r2SCAN+SOC run on Cu₃AsS₄ (P4̄3m, cubic), Sn-on-Cu substitution (SnCu), on 1 of 12 sublattice sites finished: density of states within about 0.4 eV of the Fermi energy = 0.385 states/eV per atom
PET-OMAD-S (machine-learned potential) run on Ca₂RhAl (R3m, rhombohedral), (112̄0) face, t_film = 8.4 Å finished: surface formation energy = 0.81 J m⁻²
DFT (r2SCAN) run on AgCu6In (P-6m2) finished: density of states within about 0.4 eV of the Fermi energy = 0.252 states/eV per atom
rVV10 run on Hf4ZrSSe9 (P3m1), neutral Zr-on-Hf antisite (site 4 of 4), 45-atom cell finished: theoretical largest spacing between adjacent energy levels near the Fermi level = 0.393 eV, theoretical energy gap between occupied and unoccupied states = 0.393 eV
hybrid DFT (HSE06) run on Y₂LuScS₆ (C2/m, monoclinic) (remark: doubtful: it includes the strain energy of another functional's geometry) finished: alloy formation enthalpy from the Cmcm parent compounds YLuS₃ and YScS₃ = -1.353 meV per atom
r2SCAN+rVV10 run on BaPd₄B (Pnma, orthorhombic), neutral Ba vacancy (VBa), calculated in a cell of 24 atoms finished: density of states within about 0.4 eV of the Fermi energy = 0.288 states/eV per atom
LDA (VWN) run on SrRhCoSi2 (I-4m2) finished: density of states within about 0.2 eV of the Fermi energy = 0.387 states/eV per atom
SG4 run on Ba₂Mg₃Al (R3̄m, rhombohedral), Pb-on-Al substitution (PbAl), on 1 of 4 sublattice sites finished: density of states within about 0.4 eV of the Fermi energy = 0.782 states/eV per atom
BEEF-vdW run on Pd₃Cu (P6₃/mmc, hexagonal) finished: density of states within about 0.2 eV of the Fermi energy = 1.271 states/eV per atom
HSE06+D3 run on GeAsSe (C2/m, monoclinic), 2D sheet, 1-layer finished: nearest-neighbor distance averaged over all atoms = 2.397 Å, distance between the outermost atomic planes = 3.445 Å, cell parameter a = 3.839 Å, lattice parameter b = 6.889 Å
r2SCAN+SOC run on TaRh₂Zn (I4/mmm, tetragonal) finished: density of states within about 0.4 eV of the Fermi energy = 0.313 states/eV per atom
DFT (r2SCAN) run on B2 RhGa finished: cell volume per atom = 13.6 Å³/atom [experiment: volume = 13.55 Å³/atom (diffraction)]
vdW-DF-cx run on SiSe (Cmc2₁, orthorhombic), 2D sheet, 1-layer finished: electron affinity (EA) = 4.00 eV
HISS run on Pd4Cu3In2 (C2/m), (010) surface, 8.1 Å film finished: density of states within about 0.2 eV of the Fermi energy = 0.272 states/eV per atom
DFT (LDA) run on CoAsO₄ (C2/m, monoclinic), 2D sheet, 1-layer finished: theoretical E_g = 1.13 eV
SevenNet-0 (machine-learned potential) run on D024 TiPd₃, Ba-on-Ti substitution (BaTi) (site 2 of 2), on 1 of 12 sublattice sites finished: substitution energy E_sub = 2.02 eV
DFT (r2SCAN) run on Nb₅Si₄ (P6₃/mcm, hexagonal), neutral B interstitial (Bᵢ), 36-site supercell, μ_Nb at the Nb-rich limit finished: E_f = 2.06 eV
SevenNet-0 (machine-learned potential) run on Sr₆N₂OF₃ (C2/m, monoclinic) finished: formation energy = -2.19 eV/atom
DFT (r2SCAN) run on Pb8S5Se3 (Pmm2), neutral H interstitial, 32-atom cell finished: largest host-atom relaxation distance = 0.330 Å
DFT-PBEsol run on MgCe₂Si₂ (P4/mbm, tetragonal), neutral Mg vacancy (VMg), 30-atom simulation cell, with respect to the elemental phases finished: E_f = 1.79 eV
PET-OMat-S (machine-learned potential) run on W7Mo5 (C2/m) finished: cell volume per atom = 16.0 Å³/atom
RPA@r2SCAN run on V₃WB₈ (P6/mmm, hexagonal) finished: alloy formation enthalpy from the P6/mmm parent compounds VB₂ and WB₂ = -7.790 meV per atom
PBEsol+D3(BJ) run on RbAgS₃, thin (001)-oriented layer, thickness ≈ 10 Å, indices referred to the ordered cell, Te substituted for the outermost S finished: theoretical E_g = 1.28 eV
PET-MAD-S 1.6 (machine-learned potential) run on TaSi₂ (P3₁12, trigonal), W-on-Ta substitution (WTa), on 1 of 9 sublattice sites finished: substitution energy E_sub = 0.79 eV